DFT results

| formula | space group | system | experiment | functional | result |
|---|---|---|---|---|---|
| CaNaAsO4 | I-4 | - | - | r2SCAN | volumetric mass density 2.767 g cm⁻³; ⟨dNN⟩ 1.858 Å; a-axis lattice constant 4.865 Å; lattice constant c 10.24 Å; average distance from the Ca site to its 4 nearest neighbors 2.229 Å |
| AuLa2Sr | P4mm | - | - | PET-OMat-S (machine-learned potential) | compression modulus 25 GPa |
| γ′-tetracobalt nitride | - | - | a = 3.738 Å | r2SCAN | a-axis lattice constant 3.704 Å; volumetric mass density 8.159 g cm⁻³; ⟨dNN⟩ 2.006 Å; d_min(Co–first shell) 1.852 Å; distance from cobalt to the furthest atom in its first coordination sphere 2.619 Å |
| Au5Pt | Cmmm | -3.6% (100) biaxial strain | - | EAM (force field) | elastic strain energy 17.95 meV atom⁻¹; average of the two in-plane principal stresses (tension taken as positive) -4.944 GPa |